r2SCAN+D3(BJ) gives SnVHfS6 [R3, #146] a lowest optical phonon at the zone centre (negative if imaginary) of 59.05 cm⁻¹. PET-OMAD-S (machine-learned potential) gives Al4Rh3Ru [P4/mmm, #123] a lowest optical phonon at the zone centre (negative if imaginary) of 95.17 cm⁻¹. r²SCAN gives ordered GaP0.6Sb0.4 [R3m, #160] (under biaxial strain of +3% in the (11-20) plane) a lowest optical phonon at the zone centre (negative if imaginary) of 41.64 cm⁻¹. GGA-PBEsol predicts that Sn2AsTe [R-3m, #166] has a lowest optical phonon at the zone centre (negative if imaginary) of 59.45 cm⁻¹, a resistivity from phonons at 300 K (in the basal plane) of 23.70 μΩ cm, a resistivity from phonons at 300 K (along c) of 30.75 μΩ cm, an electron-phonon coupling constant λ of 0.996 and an electrons' mean free path at 300 K of 4.179 nm. rev-vdW-DF2 predicts that IST (In3SbTe2) [Immm, #71] has a lowest optical phonon at the zone centre (negative if imaginary) of 35.63 cm⁻¹. r2SCAN+D3(BJ)-ATM gives ordered Cs1.5Li1.5Sb [R-3m, #166] a lowest optical phonon at the zone centre (negative if imaginary) of 33.16 cm⁻¹, a mean electronic relative permittivity of 5.378 and a long-wavelength refractive index (mean over directions) of 2.319. When Zn5CdSe6 (alloy, F-43m) is measured, the thermal conductivity is 3.946 W/(m K) (295 K, photopyroelectric diffusivity and effusivity). GGA-PBEsol predicts that Zn5CdSe6 [R3m, #160] has a lowest optical phonon at the zone centre (negative if imaginary) of 27.52 cm⁻¹, a mean lattice thermal conductivity at 300 K of 7.043 W/(m K), a lattice thermal conductivity across the c axis at 300 K of 7.872 W/(m K), a lattice thermal conductivity along the c axis at 300 K of 5.385 W/(m K) and a mean lattice thermal conductivity at 300 K with a single isotope of each element of 7.272 W/(m K). GGA-PBEsol predicts that AgCd2Nb [P4/mmm, #123] has a lowest optical phonon at the zone centre (negative if imaginary) of 79.03 cm⁻¹, a resistivity from phonons at 300 K (in the basal plane) of 12.48 μΩ cm, a resistivity from phonons at 300 K (along c) of 29.78 μΩ cm, an electron-phonon coupling constant λ of 0.415 and an electrons' mean free path at 300 K of 8.134 nm. r²SCAN gives Ir2Mn [Cmmm, #65] a lowest optical phonon at the zone centre (negative if imaginary) of 97.74 cm⁻¹. LDA predicts that CdCu2SiSe4 [I-42m, #121] has a lowest optical phonon at the zone centre (negative if imaginary) of 47.30 cm⁻¹. GGA-PBEsol predicts that HgCd2STe2 [P3m1, #156] has a lowest optical phonon at the zone centre (negative if imaginary) of 21.13 cm⁻¹, a mean lattice thermal conductivity at 300 K of 1.640 W/(m K) and a lattice thermal conductivity along the c axis at 300 K of 1.491 W/(m K). r²SCAN gives RhRuBa2Ge2 [P-4m2, #115] (remark: doubtful: it relaxed to a cell whose proportions differ from the given one's by over 8%) a lowest optical phonon at the zone centre (negative if imaginary) of 62.64 cm⁻¹.